DFT results

Within r2SCAN+rVV10, monoclinic SbB₂O₃F₃ (P2₁) is found to have a formation energy of -2.55 eV per atom.
Within r2SCAN, tetragonal Ti₂NbSn (P4₂/mmc) is found to have a formation energy of -0.28 eV per atom.
Within r2SCAN+U, monoclinic Fe₂TiO₅ (C2/c) is found to have a lead of the best altermagnetic order over the best other of -18.4 meV per magnetic atom.
Within r2SCAN, tetragonal Y₂NiRh₃Ge₄ (P4̄m2) (remark: the magnetic order is undecided) is found to have a largest atomic moment of 0.52 μB, a magnetisation of 0.07 T, a size of the spin polarisation at Fermi level of 10 % and a lead of parallel spins over the best other order of 2 meV per magnetic atom.
Within r2SCAN, monoclinic Sm₅Ni₃C (P2₁/m) is found to have a density of 7.85 g/cm³ and a states at Fermi level of 0.793 per eV per atom.
rhombohedral Rb₂KNaTc₂O₃(PO₄)₂ (R3) was studied in HSE06, where its volume equals 15.7 Å³ per atom.
Within optB86b-vdW, trigonal BiS (P3̄m1) is found to have a density of 7.31 g/cm³, an energy above competing phases of 28 meV/atom and a states at Fermi level of 0.09 per eV per atom. Experimentally, BiS (phase not stated) has a density of 7.7 g/cm³.
Within r2SCAN+rVV10, GeS2 (Pnma) is found to have a volume of 23.1 Å³ per atom. Experiment gives GeS2 (I-42d) a volume of 22.88 Å³/atom (diffraction).